GGA-PBEsol gives M'-GdTaO4 an average volume per atom of 12.5 Å³ per atom. Experimentally, GdTaO4 (P2/c) has a volume of 12.61 Å³/atom (diffraction).

r²SCAN predicts that lead zirconium titanium oxide (Pb3ZrTi2O9) in #8 (remark: doubtful) has a CBM effective mass of 0.97 m0.

PET-OMAD-S (machine-learned potential) predicts that InB2N3 in #36 ((100) biaxial strain, ε = -0.75%) has a frequency of the lowest Γ-point optical mode (negative values denote imaginary frequencies) of 95.49 1/cm.

GGA-PBEsol predicts that Nb2Ti2CN3 in Cmmm (-0.75% uniaxial strain along [001]) has an average volume per atom of 10.1 Å³ per atom.

GGA-PBEsol gives ordered PbHf0.5Zr0.5O3 in #123 (remark: doubtful) a hole effective mass (harmonic mean over directions) of 1.614 m0.

rev-vdW-DF2 gives Ge2As2Te5 in #164 (+1% [11-20] uniaxial strain) an E(ε) − E(0) of 0.586 meV per atom and a uniaxial stress (tension positive) of 0.694 GPa.

GGA-PBEsol predicts that an atomically thin sheet of ruthenium nickel chloride (RuNiCl6) (in-plane εxx = εyy = -1%) has an E(ε) − E(0) of 1.926 meV per atom and a mean in-plane 2D stress (positive = tensile) of -0.627 N/m.

GGA-PBEsol gives SrCaVMnO6 in #47 (remark: doubtful) a crystallographic density Dx of 5.118 g cm⁻³, an average nearest-neighbor distance of 2.034 Å, a unit-cell edge length a of 3.804 Å, a b-axis length of 5.292 Å, a cell length c of 5.312 Å and an average V-site bond length (6 nearest neighbors) of 1.882 Å.

AM05 predicts that NbMo in R-3m has an average DOS within approximately ±0.2 eV of the Fermi level of 0.920 states/eV per atom and an average Fermi velocity of 5.708 10⁵ m/s.

GGA-PBEsol predicts that AlB3N2As2 in #25 (using the AlB3N2P2 cell parameters) has a theoretical band gap of 0.00 eV.

GGA-PBEsol predicts that ordered TiSi0.625Ge0.375 in #10 (+1% [001] uniaxial strain) has a longest center-to-vertex distance in the Si coordination polyhedron of 3.020 Å and a mean lateral strain ε_lat of -0.386 %.

PBE+D3(BJ) gives ordered Sn0.5Ge0.5O2 in #65 (remark: without LO-TO splitting) a maximum zone-center phonon frequency (no LO-TO splitting) of 777 1/cm.